DFT results

According to r²SCAN, BaZn2O3 (space group Immm) has a volume of 13.3 Å³/atom.
At the r²SCAN level, AgTa2Te4 (space group Pm) shows a volume of 26.2 Å³/atom.
According to r2SCAN+rVV10, DyBiTe (space group P4/nmm) has a volume of 29.2 Å³/atom.
At the r2SCAN+rVV10 level, KPbBi (space group Imm2) shows a volume of 35.6 Å³/atom.
According to r²SCAN, Y2AuS (space group Cmcm) has a volume of 22.8 Å³/atom.
At the r2SCANh level, PbMg15Ta8N24 (space group P1) shows a volume of 13.4 Å³/atom.
According to revTPSS, Y4Ge3 (space group I-43d) has a volume of 24.2 Å³/atom.
At the r²SCAN level, Mg6Bi2PN (space group Fm-3m) shows a volume of 19.9 Å³/atom.
At the r2SCAN+rVV10 level, Sm3BiO6 (space group Ia-3) shows a volume of 16.4 Å³/atom.
At the r²SCAN level, Mn6Co5In (space group Cmmm) shows a volume of 12.9 Å³/atom.
At the r2SCAN+rVV10 level, SmCrB4 (space group Pbam) shows a volume of 10.2 Å³/atom.
Experiment gives Ta2Co (I4/mcm) a volume of 15.49 Å³/atom (diffraction). According to r²SCAN, Ta2Co (space group I4/mcm) has a volume of 15.3 Å³/atom.